Calculated properties

With r²SCAN, we obtain for tetragonal TiNi5Pt5ZnAl8 in I-4m2 a volume per atom of 13 Å³/atom. With r²SCAN, we obtain for the (30-32) facet of zeta′-Ag2Ga a work function of 4.3 eV. With r²SCAN, we obtain for the (010) surface of Nd2Cu2O5 in Pbam an adsorption energy of atomic hydrogen on a surface anion of -1.08 eV. Calculations on rhombohedral Nb3PbC2S2 in R-3m with r²SCAN yield a modulus of rigidity (G) of 42 GPa and a Young modulus of 115 GPa. Calculations on a hydrogen interstitial in tetragonal intermetallic Au2InAl2Sn in P-4m2 with BEEF-vdW (remark: in a cell of 12 atoms) yield a binding energy of a single interstitial H atom of -1.03 eV and an effective volume of one added hydrogen atom of 10.3 Å3. With vdW-DF-cx, we obtain for trigonal palladium bismuth telluride (Pd3Bi2Te2) in P3m1 a volume per atom of 23 Å³/atom. With r²SCAN, we obtain for the (1 0 4) facet of tetragonal titanium tungsten oxide (Ti2WO) in P4/nmm a γ_surf of 2.3 J/m². With r²SCAN, we obtain for UMn2Si2 in I4/mmm a ΔH_f of -0.5 eV atom⁻¹. With r2SCAN+rVV10, we obtain for the (0 0 1) facet of monoclinic In5Te4Se4 in P2/m a γ_surf of 0.1 J/m². With r2SCAN+rVV10, we obtain for Li2MgSiTe4 in I-42m a calculated density of 4.01 g cm⁻³ and a cohesive energy (E_coh) of 3.19 eV atom⁻¹. With r²SCAN, we obtain for rhombohedral cesium rubidium magnesium fluoride (CsRb3MgF6) in R-3c a ΔH_f of -3.1 eV atom⁻¹. Calculations on cubic Ta27C26O in Fm-3m (spin-paired calculation) with r²SCAN yield a volume per atom of 11 Å³/atom. Calculations on monoclinic calcium iron scandium oxide (Ca2FeScO6) in P21/c (element: O, face: (1 0 1)) with r2SCAN+U yield an E_f(V_O) at the surface of -0.85 eV. Calculations on the (1 0 -2) facet of monoclinic scandium ruthenium bromide (Sc3RuBr4) in P21/m with r2SCAN+rVV10 yield a γ_surf of 0.2 J/m². Calculations on hexagonal potassium strontium manganese oxide (KSr5Mn6O18) in P63/mcm with r²SCAN yield a modulus of rigidity (G) of 78 GPa and a Young modulus of 196 GPa. With r2SCAN+U, we obtain for orthorhombic barium nickel platinum oxide (Ba3Ni2PtO9) in Pnma a modulus of rigidity (G) of 36 GPa and a Young modulus of 94 GPa. Calculations on a helium interstitial in orthorhombic Sc3GeS2 in Immm with r²SCAN yield a binding energy of a single interstitial He atom of -2.34 eV, an effective volume of one added helium atom of 9.8 Å3 and a M_tot(host cell + one He atom) − M_tot(host cell) of 0.00 μ_B. Calculations on orthorhombic thallium chloride (TlCl) in Pnma with HSE06 yield a calculated VBM–CBM gap of 3.2 eV. In the lab, TlCl (cubic, Pm-3m) shows a band gap of 3.2 eV. With r2SCAN+rVV10, we obtain for rhombohedral bismuth tantalum molybdenum oxide (BiTaMo2O11) in R3 a calculated direct band gap of 2.24 eV. Calculations on tetragonal ordered Mg5.75Zn0.25SbAsN2 in P4/mmm with r²SCAN yield a modulus of rigidity (G) of 72 GPa and a Young modulus of 170 GPa. Calculations on tetragonal LiOH in P4/nmm with r2SCAN+D4 yield a compression modulus of 24 GPa. Experiment gives it a bulk modulus of 11.4 GPa (neutron powder diffraction). Calculations on Ba4La(BO3)3Te in C2221 with r2SCAN+rVV10 yield a magnetic moment per atom of 0.0 μ_B/atom. With r²SCAN, we obtain for the (1 1 1) facet of cubic calcium zirconium oxide (Ca6ZrO8) in Fm-3m a γ_surf of 1.6 J/m². Calculations on the (1 1 2) facet of tetragonal actinium palladium arsenide (AcPd2As2) in I4/mmm with r²SCAN yield a work function of 3.7 eV. With r2SCAN+rVV10, we obtain for Sr6Mg2Sb2Te5 in R-3m a volume per atom of 35 Å³/atom. Calculations on interstitial He in Mg4Rh7As6 in Im-3m with revTPSS (remark: in a cell of 17 atoms) yield a binding energy of a single interstitial He atom of -2.21 eV and an effective volume of one added helium atom of 6.1 Å3. With r²SCAN, we obtain for tetragonal ordered Ga0.75Al0.25N in I-42m a modulus of rigidity (G) of 117 GPa and a Young modulus of 293 GPa. With r2SCAN+rVV10, we obtain for tetragonal sodium copper aluminum telluride (NaCuAl2Te4) in I-4 a magnetic moment per atom of 0.0 μ_B/atom. With r2SCAN with spin-orbit coupling, by independent particles and with the shift to HSE06's gap, at 589 nm, we obtain for tetragonal Pb3O2(OH)2 in P-421c (gap: HSE06, wavelength: 589, thickness: 500) an index of refraction at λ = 589 nm with spin–orbit interaction (if hν is below the direct bandgap) of 2.30 and a birefringence Δn at 589 nm for a photon energy below the direct gap with spin-orbit coupling included of 0.047. With r²SCAN, we obtain for trigonal thallium zirconium nitride (Tl2Zr4N3) in P-3m1 a volume per atom of 16 Å³/atom. Calculations on trigonal lithium yttrium zirconium nitride (Li7YZr2N6) in P-31m with r²SCAN yield a volume per atom of 10 Å³/atom. Calculations on monoclinic Na8GdGa6Ge5O24(CH4)(BH4) in P2 with HSE06 yield a calculated VBM–CBM gap of 4.5 eV.